PET-OMat-S (machine-learned potential) predicts that LaHfTaO6 (P312) has a volume per atom of 14.5 Å³/atom.

PW91 predicts that hexagonal TlSr2AsI2 (P-6m2, #187) ((0001) in-plane biaxial strain of +2.25%) has a calculated Eg^dir of 0.728 eV.

SCAN predicts that tetragonal Sn2PbBaO6 (P4/mmm, #123) (P4/mmm configuration, 67% heteroatomic pairs) (remark: doubtful: it includes the strain energy of another functional's geometry) has a ΔE relative to the Fm-3m configuration of 1.275 meV/atom.

PBE predicts that monoclinic GeSi2N4 (P2_1/m, #11) has a shortest N nearest-neighbour distance of 1.740 angstrom and a distance from nitrogen to the furthest atom in its first coordination sphere of 1.865 angstrom.

r²SCAN predicts that α-tin (Fd-3m, #227) (remark: doubtful) has an electronic density of states near the Fermi level (within about 0.2 eV) of 0.042 states/eV per atom.

PBE gives AgCuCoSn (F-43m) a ΔEf of 0.21 eV/atom.

r²SCAN predicts that trigonal SnSi11 (P3m1, #156) ((0001) in-plane biaxial strain of -0.75%) has a cell parameter a of 3.861 angstrom, a c-axis lattice parameter of 19.42 angstrom, a crystallographic density Dx of 2.832 g/cm3, a mean distance to the closest neighbouring atom of 2.369 angstrom, a shortest Si nearest-neighbour distance of 2.343 angstrom and a distance from silicon to the furthest atom in its first coordination sphere of 2.589 angstrom.

r2SCAN+rVV10 gives monoclinic manganese(II) bromide (C2/m, #12) (+1.6% biaxial strain parallel to (001), zero out-of-plane strain) a mean distance to the closest neighbouring atom of 2.695 angstrom, a shortest Br nearest-neighbour distance of 2.695 angstrom and a distance from bromine to the furthest atom in its first coordination sphere of 2.702 angstrom.

PBE predicts that orthorhombic Sn3SiO8 (Cmmm, #65) (+1% uniaxial strain parallel to [001]) has a calculated Eg^dir of 0.886 eV.

PBE gives trigonal GeSi4C5 (P3m1, #156) (in the SnSi4C5 lattice) a calculated Eg^dir of 2.864 eV.

PBEsol predicts that tetragonal CuPt2Co (I-4m2, #119) has a volume per atom of 13.2 Å³/atom.

PET-OMat-S+D3(BJ) (machine-learned potential) gives rhombohedral Na2HCl (R-3m, #166) ((10-10) in-plane biaxial strain of +1%) a volume per atom of 18.1 Å³/atom.

PBEsol predicts that monoclinic LuScO3 (P2_1/m, #11) has a bulk modulus of 149 GPa.

PET-MAD-S 1.6 (machine-learned potential) gives WC-type niobium nitride ((0001) in-plane biaxial strain of +0.5%) an E_strained − E_unstrained of 0.985 meV/atom and an average in-plane stress (σxx + σyy)/2 (tensile > 0) of 2.878 GPa.

GLLB-SC predicts that cubic AlSc3N4 (P-43m, #215) has an average electron effective mass of 0.44 m₀.

optB88-vdW gives Au2Ag3In5Bi2 (Cm) (on the lattice of Au2Ag3In5Sn2) an electronic density of states near the Fermi level (within about 0.4 eV) of 0.372 states/eV per atom.

PET-MAD-S 1.6 (machine-learned potential) predicts that orthorhombic SnSi3 (Fmm2, #42) (+1% uniaxial strain parallel to [001]) has a lowest Γ-point phonon frequency excluding acoustic modes (imaginary reported as negative) of 112.9 1/cm.

PET-OMAD-S (machine-learned potential) gives wadsleyite (magnesium orthosilicate) (+1% uniaxial strain parallel to [001]) an E_strained − E_unstrained of 0.659 meV/atom and an applied uniaxial stress (σ > 0 for tension) of 2.123 GPa.

PET-OMat-S (machine-learned potential) predicts that wurtzite gallium nitride (P6_3mc, #186) (+1% uniaxial strain parallel to [11-20]) (remark: without LO-TO splitting) has a highest-frequency Γ mode without LO–TO splitting of 668 1/cm. When unstrained GaN (P63mc) is measured, the highest zone-centre phonon is 692 cm⁻¹ (300 K, inelastic x-ray scattering).

PBE+D3(BJ) gives trigonal Sn2WNbSe8 (P3m1, #156) (at 6 GPa) an electronic density of states near the Fermi level (within about 0.4 eV) of 0.408 states/eV per atom.

PBEsol predicts that hexagonal zinc telluride (P6_3mc, #186) (-0.75% uniaxial strain parallel to [11-20]) has a cell parameter a of 4.279 angstrom, a c-axis lattice parameter of 28.03 angstrom, a crystallographic density Dx of 5.797 g/cm3, a mean distance to the closest neighbouring atom of 2.616 angstrom, a shortest Te nearest-neighbour distance of 2.616 angstrom and a distance from tellurium to the furthest atom in its first coordination sphere of 2.629 angstrom. As measured, unstrained ZnTe (zincblende, F-43m) has a density of 5.636 g/cm³.

PBE gives Mo4GaSe8 (F-43m) (+0.8% biaxial strain in the (001) plane) (remark: doubtful) an electronic density of states near the Fermi level (within about 0.4 eV) of 0.370 states/eV per atom.

PBEsol predicts that monoclinic Al3ScZn2O8 (Cm, #8) has a mean Sc-site bond distance (CN = 5) of 1.986 angstrom.

LDA gives monoclinic Al3GaN4 (Cm, #8) ((001) in-plane biaxial strain of -1.5%) a calculated Eg^dir of 3.887 eV. Measurements on Al0.75Ga0.25N (alloy, wurtzite, P63mc) find a band gap of 5.25 eV (film, 300 K, deep-UV photoluminescence).